Calculated properties

At the MS-B86bl level, Cd8MgSnS2Te4Se4 (space group P2/m) (remark: doubtful: it includes the strain energy of another functional's geometry) shows a heat of formation of -0.41 eV/atom. According to rVV10, a neutral missing S atom (next to 3 Zr) in Zr3NbS8 (space group R-3m) (24-atom cell) has an average outward displacement of the defect's nearest neighbors of 0.032 Å and a maximum host-atom displacement of 0.052 Å. According to r²SCAN, the (100) surface of La2AlSi (space group P2_1/m) (17.5 Å film) has a surface energy σ of 1.13 J/m^2. According to r²SCAN, Sb-site Ge in SbFeO2F2 (space group C2/c) (1 in 6) (remark: doubtful) has a total spin moment ms of the cell of 0.023 μ_B and a maximum site-projected spin moment of 4.084 μ_B. At the r²SCAN+rVV10+SOC level, Ta-site Pb in TaMo6 (space group R-3) (1 in 5) (remark: doubtful: it includes the strain energy of another functional's geometry) shows a substitution energy of 2.90 eV. According to r²SCAN, a neutral missing Mg atom in MgPtAu6 (space group C2/m) (32-atom cell) has an average outward displacement of the defect's nearest neighbors of -0.034 Å and a maximum host-atom displacement of 0.087 Å. At the GGA-PBEsol level, the (110) surface of LaScGa2 (space group Fm-3m) (5.0 Å film) shows a WF of 3.03 eV. At the r²SCAN+rVV10 level, CuZrF6 (space group C2/m) (remark: doubtful) shows an electron effective mass of 1.63 m_0. According to r²SCAN, Ca4Mg4Si3Ge (space group I4mm) (remark: doubtful: the gap is so narrow that the bands may be inverted) has an electron effective mass of 0.26 m_0. According to DFT-LDA, the (110) surface of CrTi2Te4 (space group C2/m) (10.8 Å film) has a calculated bandgap of 0.00 eV. According to GAM, a thin film exposing the (010) face of Ba2PtAuAl4 (about 8 Å thick (on the ordered crystal's own axes), with Sn for the outermost Al) has a calculated bandgap of 0.00 eV. According to GGA-PBEsol, Zn2SnSiN4 (space group I-4) has a calculated widest gap in the density of states around EF of 1.428 eV and a calculated E_LUMO − E_HOMO of 1.428 eV. According to r²SCAN, Hf3S2SeTe3 (space group Cm) has an electronic density of states near the Fermi level (within about 0.4 eV) of 0.134 states/eV per atom. According to r²SCAN+D3(BJ), the (100) surface of Mo3IrPt2 (space group P2/m) (4.9 Å film) has a surface energy σ of 2.89 J/m^2. According to HSE, Nb4AlB (space group P4/mcc) has an electronic density of states near the Fermi level (within about 0.4 eV) of 0.441 states/eV per atom. According to GGA-PBEsol, a thin film exposing the (110) face of Ta3Cr (about 9 Å thick, with Mo for the outermost Cr) has a WF of 4.77 eV. At the MGGAC level, W substituting for Zr in Zr2Si (space group I4/mcm) (1 in 16) shows an electronic density of states near the Fermi level (within about 0.4 eV) of 0.435 states/eV per atom. According to HSE, an isolated sheet of NiBi2F8 has a calculated widest gap in the density of states around EF of 5.234 eV, a calculated E_LUMO − E_HOMO of 5.234 eV and a maximum site-projected spin moment of 1.797 μ_B. According to r²SCAN, the (100) surface of TbIr2B2 (space group Fddd) (4.4 Å film) has a surface energy σ of 1.88 J/m^2. According to r²SCAN, the (001) surface of SrAg2AlSe4 (space group I222) (7.8 Å film) has a WF of 6.01 eV. According to SCAN+rVV10, B substituting for N (next to 5 Sc and 1 Ti) in Sc2TiN3 (space group I4/mmm) (1 in 15) has a substitution energy of 4.88 eV. According to GGA-PBEsol, the (110) surface of Hf2VZn (space group P4/mmm) (11.6 Å film) has a calculated bandgap of 0.00 eV. According to TASK, BaSiN2 (space group I-42d) has a strong-absorption onset (α = 10 μm⁻¹) of 3.987 eV, an optical reflectivity at a wavelength of 589 nm of 14.65 %, an index of refraction n for 589 nm light of 2.240, an absorption index k at 589 nm of 0.000, an index of refraction n for 193 nm light of 2.492 and an absorption index k at 193 nm of 0.823. According to AK13, a neutral Al vacancy in Al2B5N7 (space group Cm) (70-atom cell) has a total spin moment ms of the cell of 3 μ_B and a maximum site-projected spin moment of 0.638 μ_B. At the AM05 level, Bi substituting for Mg (site 1 of 3) in Mg3CdZn4S8 (space group P3m1) (1 in 9) (remark: doubtful: it includes the strain energy of another functional's geometry) shows a substitution energy of 3.78 eV. In experiments on MgSiAs2 (I-42d), the band gap is 1.83 eV. At the WC level, chalcopyrite MgSiAs2 shows a calculated widest gap in the density of states around EF of 1.271 eV and a calculated E_LUMO − E_HOMO of 1.271 eV. According to GGA-PBEsol, the (10-10) surface of Nb6FeAs2 (space group P-62m) (6.1 Å film) has a WF of 4.26 eV. At the GGA-PBEsol level, Ag-site Cd in Sr2AgGa3Al4 (space group P-4m2) (1 in 4) shows an electronic density of states near the Fermi level (within about 0.4 eV) of 0.258 states/eV per atom. According to HSE, Hg-site Tl in MgHgZnSe3 (space group P3m1) (1 in 4) (remark: doubtful: it includes the strain energy of another functional's geometry) has a substitution energy of 0.79 eV. According to HISS, the (001) surface of V11Fe (space group Immm) (18.6 Å film) has a WF of 5.04 eV. According to TASK, the (110) surface of FePt4 (space group I4/m) (13.0 Å film) has an electronic density of states near the Fermi level (within about 0.2 eV) of 0.827 states/eV per atom, a spin polarization near the Fermi level of -36.72 % and a maximum site-projected spin moment of 3.631 μ_B. At the r²SCAN level, Ba2Mg4AgAuSi2 (space group Amm2) shows an electronic density of states near the Fermi level (within about 0.4 eV) of 0.406 states/eV per atom and a BaMg2AuSi–BaMg2AgSi mixing energy (I4mm endmembers as reference) of -0.259 meV per atom.